PET-OMat-S (machine-learned potential) run on Cu6STeCl2 (No. 5) finished: mean atomic volume = 18 Å^3/atom
PBEsol run on Ti8CN7 (Cmmm), +3% biaxial strain in the (001) plane finished: DOS within ~0.4 eV of E_F = 0.418 states/eV per atom
CHGNet 0.3.0 (machine-learned potential) run on Ti8Al4CN3 (No. 164), (0001) biaxial strain, ε = -2% finished: mean atomic volume = 13 Å^3/atom
PBEsol run on PrBC (I4mm) finished: formation energy = 0.2 eV per atom
PBE run on ScTiTaO6 (No. 102), at the lattice parameters of AlTiTaO6 finished: total (electronic + ionic) dielectric constant = 42
PBE run on AuCuSn2 (No. 164), uniaxial strain ε = -1.5% along [1-100] finished: unit-cell edge length a = 4.274 angstrom, unit cell dimension c = 5.341 angstrom, density = 9.658 g/cm3, mean nearest-neighbour (NN) spacing = 2.714 angstrom, minimum first-shell coordination distance d_min of Sn = 2.758 angstrom, maximum first-shell bond length around tin = 2.878 angstrom [experimental value: unstrained AuCuSn2 (P-3m1): a = 4.26, c = 5.269 Å (single crystal, X-ray diffraction)]
PBE run on Co3Pd2Ni3 (No. 6), (001) biaxial strain, ε = +1% finished: DOS within ~0.2 eV of E_F = 1.306 states/eV per atom, near-E_F spin polarization = -76.87 %, maximum spin magnetic moment on a single atom = 1.868 Bohr magnetons, ΔE vs. the undeformed cell = 2.404 meV atom⁻¹, average in-plane normal stress (+ tensile, − compressive) = 3.264 GPa
GW (G0W0@PBE) run on LaScO3 (No. 156) finished: theoretical E_g = 5.4 eV [experimental value: LaScO3 (Pnma): band gap 6.0 eV (onset of optical conductivity)]
SevenNet-0 (machine-learned potential) run on Hf5ZrN6 (No. 187), at 16 GPa finished: mean atomic volume = 11 Å^3/atom
PBEsol run on NiAs-type SnCu (No. 194), uniaxial strain ε = +2.25% along [0001] (remark: doubtful) finished: ΔE vs. the undeformed cell = 4.766 meV atom⁻¹
GLLB-SC run on rhombohedral SbI3 (No. 148), at 8 GPa finished: theoretical minimum direct energy gap = 2.503 eV [experimental value: SbI3 (R-3) at ambient pressure: band gap 2.3 eV]
PET-OMAD-S (machine-learned potential) run on NbMo2CN2 (P-6m2) finished: Voigt–Reuss–Hill shear modulus = 191.7 GPa, aggregate Young's modulus Y (VRH) = 481.2 GPa, C11 = 542.3 GPa, C12 = 191.8 GPa, C13 = 200.7 GPa, C33 = 696.6 GPa
vdW-DF2 run on WNb3Se7Te (P3m1), -1.5% biaxial strain in the (0001) plane (remark: doubtful) finished: DOS within ~0.4 eV of E_F = 0.602 states/eV per atom
PBE run on TiSiC2 (P3m1), at 12 GPa finished: total (electronic + ionic) dielectric constant = 19
PBEsol run on Heusler FeCo2In (No. 225), (001) biaxial strain, ε = -1.5% finished: mean atomic volume = 13 Å^3/atom [experimental value: unstrained FeCo2In (Fm-3m): volume 11.67 Å³/atom (diffraction)]
PBEsol run on NaTi2CAs (No. 99) finished: unit-cell edge length a = 4.034 angstrom, unit cell dimension c = 5.850 angstrom, density = 3.588 g/cm3, mean nearest-neighbour (NN) spacing = 2.254 angstrom, minimum first-shell coordination distance d_min of C = 2.078 angstrom, maximum first-shell bond length around carbon = 2.078 angstrom